Calculated properties

Hf1 Pt6 Y1 (P4/mmm), neutral vacancy on the platinum sublattice (next to 8 Pt and 4 Y), 32-atom supercell, referenced to the pure elements; BEEF-vdW (remark: doubtful: it includes the strain energy of another functional's geometry); formation energy: 1.68 eV
Al4 Ir3 Rh1 (I4/mmm), (100)-oriented surface, 4.2 Å thin film; r2SCAN+SOC; density of states within about 0.2 eV of the Fermi level: 0.676 states/eV per atom
Ag1 In1 Se2 (Pna21), (010)-oriented surface, 4.3 Å thin film; hybrid DFT (HSE06); calculated band gap: 2.52 eV [lab value: bulk Ag1 In1 Se2 (I-42d): band gap 1.2 eV (powder, optical band gap)]
Cu2O3 (Fdd2), (010) surface, 5.9 Å film; DFT (PBEsol); surface energy: 1.17 J/m2
Ge3SiC4 (Pm), neutral C vacancy (site 1 of 4), 32-atom cell, from the pure elements; optB88-vdW (remark: doubtful: it includes the strain energy of another functional's geometry); formation energy: -0.85 eV
Mo2 Ta3 W4 (P-3m1), (0001)-oriented surface, 16.5 Å thin film; SCAN+rVV10 (remark: doubtful: it includes the strain energy of another functional's geometry); surface energy: 3.67 J/m2
S1 Sb2 W1 (C2/m), (110)-oriented surface, 15.6 Å thin film; hybrid DFT (HSE06) (remark: doubtful: it includes the strain energy of another functional's geometry); surface energy: 0.89 J/m2
AuIn (Cmcm), (001) surface, 10.7 Å film; DFT (r2SCAN); work function: 4.40 eV
ordered NbMo3.5W2.5 (Pm); PET-MAD-S 1.6 (machine-learned potential); shear modulus (Hill average): 93.78 GPa; Young's modulus (Hill average): 242.4 GPa; highest zone-centre vibration of the computed cell: 226.6 cm⁻¹; energy of mixing from NbMo6 and NbW6 in the R-3m structure: 3.889 meV/atom; Poisson's ratio (Hill average): 0.292; longitudinal speed of sound in a polycrystal: 4.944 km/s
ordered Hf0.2Ti0.8C (I4/m), scandium dopant on a titanium site, 1 of 12 replaced; DFT (r2SCAN); density of states within about 0.4 eV of the Fermi level: 0.156 states/eV per atom
Gd1 K1 O3 Pd1 (C2/m), (100)-oriented surface, 12.5 Å thin film; DFT (PBEsol); largest spin moment on one atom: 6.835 μB
Sc2 Te3 (P21/m), (010)-oriented surface, 10.1 Å thin film; DFT (PBEsol); calculated smallest direct gap: 0.646 eV
As1 Ga1 In4 P4 (Imm2), (100)-oriented surface, 4.1 Å thin film; HSEsol; ionization potential: 5.63 eV
Ge4 Pd3 Rh1 (Pm), neutral vacancy on the palladium sublattice (site 3 of 3), 32-atom supercell, referenced to the pure elements; DFT (PBEsol); formation energy: 1.84 eV
AgAlS2 (Pna21), (100) surface, 6.6 Å film; optB88-vdW; ionization potential: 5.81 eV
Mo2 Nb1 Se6 (Cm), 2D sheet, 2-layer slab; DFT (LDA); work function: 5.77 eV